Computed values

| Compound | Space group | System | Method | Result | experiment |
|---|---|---|---|---|---|
| SnTiH₆ | Fm3̄m, no. 225 | - | DFT (LDA) | D(E) averaged from about 0.2 eV below to about 0.2 eV above EF 0.900 states/eV per atom; DOS spin polarization near EF 80.21 %; polycrystalline shear modulus in the Voigt-Reuss-Hill approximation 14.30 GPa; Hill Young's modulus EH 38.31 GPa; elastic constant C11 125.1 GPa; elastic constant C12 -2.74 GPa | - |
| ordered Ba₀.₂₅Sr₀.₇₅Se₀.₂₅Te₀.₇₅ | Amm2, no. 38 | (010)-plane biaxial strain: +2%, cell clamped out of plane | DFT (LDA) | hole effective mass (harmonic mean over directions) 0.380 m₀ | - |
| Cd2Mg3S3Se2 | Imm2 | +1.6% biaxial strain in the (010) plane | optB88-vdW | hole effective mass (harmonic mean over directions) 0.495 m₀ | - |
| Mo4Rh8Co3Ru | Cm | - | BEEF-vdW | magnetization M 0.18 Bohr magnetons per atom | - |
| Sc₆C | P3̄1m, no. 162 | - | HSE12s | mean atomic volume 22.6 Å3/atom | - |
| Pt2B | P63/mmc | - | DFT-PBEsol | D(E) averaged from about 0.2 eV below to about 0.2 eV above EF 0.573 states/eV per atom | - |
| HfTi3N2 | P4mm | +0.75% uniaxial strain along [001] | DFT-HSE06 | D(E) averaged from about 0.2 eV below to about 0.2 eV above EF 0.334 states/eV per atom; strain energy per atom 0.534 meV/atom; uniaxial normal stress (compression negative) 1.734 GPa | - |
| Ba₄N₂S | Fd3̄m, no. 227 | - | DFT-PBEsol | electron band mass 0.41 m₀ | - |
| RuAgF₆ | P3̄1c, no. 163 | at a pressure of 20 GPa | DFT (LDA) | largest single-site spin moment (m_max) 1.873 μ_B | - |
| C18H16Cl2N4O2Se2 | P-1 | - | r2SCAN+rVV10 | formation energy per atom -0.16 eV per atom | - |
| alpha-WB | I41/amd | - | DFT-PBEsol | mean atomic volume 10.3 Å3/atom | volume 10.27 Å³/atom (diffraction) |
| TaWS2Te2 | P3m1 | - | rev-vdW-DF2 | mean atomic volume 21.9 Å3/atom | - |
| barium zirconate (BaZrO₃) | P2₁/m, no. 11 | constrained to the BaTiO₃ lattice | GLLB-SC | calculated bandgap energy 6.92 eV | unstrained BaZrO3 (cubic perovskite, Pm-3m): band gap 5.3 eV |
| Ag2AlGaSe4 | I-4 | +0.8% biaxial strain in the (001) plane | DFT-PBEsol | mean atomic volume 24.3 Å3/atom | - |
| Mn2As2O7 | C2/m | spins ferromagnetic | DFT-HSE06 | calculated bandgap energy 2.62 eV | - |
| Hf₄AgIn₃ | I4/mmm, no. 139 | (100) biaxial strain, ε = +1% | DFT-PBEsol | D(E) averaged from about 0.2 eV below to about 0.2 eV above EF 0.760 states/eV per atom; strain energy per atom 1.774 meV/atom; average in-plane normal stress (+ tensile, − compressive) 1.488 GPa | - |
| Mg₅Sn₂ | C2/m, no. 12 | - | PET-OMAD-S (machine-learned potential) | polycrystalline shear modulus in the Voigt-Reuss-Hill approximation 15.38 GPa; Hill Young's modulus EH 41.21 GPa; ν_VRH 0.339; polycrystalline P-wave velocity 4.072 km/s; transverse acoustic velocity vT in polycrystalline form 2.008 km/s; Debye temperature from elastic constants 238.4 K | - |
| thiourea (CH₄N₂S) | Pnma, no. 62 | at a pressure of 3 GPa | rVV10 | mean atomic volume 9.1 Å3/atom | CH4N2S (Pnma) at ambient pressure: volume 11.27 Å³/atom (diffraction) |
| C5H12Cl2N4OZn | P-1 | at 3 GPa | HSE06+D3(BJ) | electron band mass 2.29 m₀ | - |
| C₁₈H₁₆N₂O₄ | P1̄, no. 2 | (100) biaxial strain, ε = -3% | HSE06+D3 | maximum distance from C to its first-shell neighbors 1.474 Å | - |
| PdAgCuSe4 | Imma | - | DFT-r2SCAN | mean atomic volume 21.6 Å3/atom | - |
| rock-salt ScN | Fm-3m | +1.5% biaxial strain in the (110) plane | TPSS | D(E) averaged from about 0.2 eV below to about 0.2 eV above EF 0.020 states/eV per atom | - |
| SrMg₂Sb₂O₈ | R3̄, no. 148 | (0001) biaxial strain, ε = +2.25% | DFT-HSE06 | electron band mass 0.38 m₀ | - |
| Ti₃Co₇ | C2/m, no. 12 | - | r2SCAN-L | D(E) averaged from about 0.2 eV below to about 0.2 eV above EF 0.997 states/eV per atom | - |